Simulation summary

LiFeTiO4 (space group C2)
functional: DFT (r2SCAN)
net moment: 0.00 μB/atom
measured: LiFeTiO4 (spinel, Fd-3m): saturation moment per atom 0.011 μB (not the sample quenched from 1000 C)

PdAg2Sn (space group No. 225)
functional: PET-OMat-S (machine-learned potential)
lowest optical phonon at the zone centre (negative if imaginary): 91.55 cm⁻¹

GaAlAsSb (space group No. 160), +1% equibiaxial strain in (0001)
functional: DFT (PBE)
energy relative to the unstrained cell: 1.773 meV/atom
mean in-plane stress, positive in tension: 1.101 GPa

LiTaO3 (space group No. 127)
functional: MACE-MPA-0 (machine-learned potential)
volume: 11.7 Å³/atom
measured: LiTaO3 (R3c): volume 10.56 Å³/atom (diffraction)

Ti3W2VN6 (space group Amm2), at 4 GPa
functional: DFT (PBE)
density of states within about 0.4 eV of the Fermi level: 0.418 states/eV per atom

MnPtGe (space group No. 189)
functional: DFT (PBE)
calculated gap between filled and empty bands at the mesh's k-points, which can be wider than the band gap (0 if under 0.1 eV): 0.00 eV

GaAlAs2 (space group P2/m)
functional: DFT (PBE)
remark: doubtful: the gap is so narrow that the bands may be crossed or inverted
calculated band gap: 0.13 eV

ordered AlP0.5As0.5 (space group No. 160), +2.25% equibiaxial strain in (11-20)
functional: GW (G0W0 from PBE)
calculated smallest direct gap: 2.753 eV

ordered In0.75Ga0.25Te, sheet
functional: DFT (PBEsol)
remark: doubtful
electron affinity: 4.02 eV

ordered Sn0.25Ge0.75 (space group No. 156), +1.6% equibiaxial strain in (0001)
functional: DFT (PBEsol)
density of states within about 0.2 eV of the Fermi level: 0.089 states/eV per atom
energy relative to the unstrained cell: 5.304 meV/atom
mean in-plane stress, positive in tension: 2.099 GPa

beta′-AuZn
functional: revPBE
volume: 16.6 Å³/atom
measured: volume 16.23 Å³/atom (diffraction)

Pt3NiAl4 (space group R3)
functional: DFT-LDA
volume: 13.7 Å³/atom

Ga3PSb2 (space group P3m1), +2% uniaxial strain along [11-20]
functional: PET-OMAD-S (machine-learned potential)
volume: 25.8 Å³/atom

γ-Nb4N3 (space group No. 139)
functional: SevenNet-0 (machine-learned potential)
volume: 12.2 Å³/atom

AgPSe2 (space group No. 12)
functional: DFT (r2SCAN)
density: 5.224 g/cm³
mean distance to the nearest neighbour: 2.382 Å
lattice constant a: 8.469 Å
lattice constant c: 5.517 Å
β of the conventional cell: 96.93 °
mean distance from the Ag site to its 6 nearest neighbours: 2.916 Å

AlGa5As6 (space group No. 157)
functional: DFT (PBEsol)
volume: 22.7 Å³/atom

ordered Hf0.25Ti0.75O2 (space group No. 6), -2% equibiaxial strain in (001)
functional: RPBE
calculated smallest direct gap: 3.375 eV

ScNi5 (space group No. 191), (10-10) biaxial strain, ε_∥ = +2.4%, ε_⊥ = 0
functional: SevenNet-0 (machine-learned potential)
energy relative to the unstrained cell: 17.63 meV/atom
mean in-plane stress, positive in tension: 8.705 GPa

rock-salt ScC (space group No. 225)
functional: SevenNet-l3i5 (machine-learned potential)
remark: without LO-TO splitting
top optical phonon: 448 cm-1

CSiO4 (space group No. 216)
functional: MACE-MPA-0+D3(BJ) (machine-learned potential)
remark: without LO-TO splitting
top optical phonon: 1309 cm-1

ZrVN2 (space group No. 187), cell parameters taken from ZrTiN2
functional: r2SCAN+rVV10
remark: doubtful
mean Fermi velocity: 2.867 10⁵ m/s

Ag2Mn2B2O7 (space group No. 163)
functional: PBE+U
largest spin moment on one atom: 4.200 μB

VNbO4 (space group No. 65), cell parameters taken from TaNbO4
functional: DFT (PBE)
density of states within about 0.2 eV of the Fermi level: 0.494 states/eV per atom
spin polarisation near the Fermi level: 77.87 %
largest spin moment on one atom: 1.559 μB

TaMo5 (space group No. 10), -1.5% uniaxial deformation along [010]
functional: DFT-LDA
volume: 15.2 Å³/atom

ε-TaN (space group No. 189)
functional: DFT (PBEsol)
lattice constant a: 5.181 Å
lattice constant c: 2.894 Å
density: 14.44 g/cm³
mean distance to the nearest neighbour: 2.077 Å
measured: a = 5.191, c = 2.906 Å (ε, hexagonal), density 14.1 g/cm³ (hexagonal, directly measured, not X-ray density)

alpha-Ge3N4, (0001) biaxial strain, ε_∥ = +4.5%, ε_⊥ = 0
functional: PBE0
calculated smallest direct gap: 3.376 eV

Mn2PCl (space group No. 156), alternating spin-up and spin-down (11-20) planes
functional: RPBE+U
density of states within about 0.2 eV of the Fermi level: 0.270 states/eV per atom
largest spin moment on one atom: 4.211 μB

MgSnAs2 (space group R3m), +3% uniaxial strain along [0001], other dimensions held
functional: DFT (PBE)
calculated band gap: 0.00 eV

zircon-type YAsO4, +1.6% uniaxial deformation along [100]
functional: DFT (PBE)
calculated smallest direct gap: 3.651 eV

FeRu (space group No. 123), +1% uniaxial deformation along [100]
functional: PBE+D2
remark: doubtful
volume: 11.7 Å³/atom

LaTiAl4 (space group No. 191), +1.5% uniaxial deformation along [11-20]
functional: r2SCAN+SOC
volume: 20.3 Å³/atom

PbPS3, sheet
functional: PET-OMAD-S (machine-learned potential)
energy of formation: -0.40 eV/atom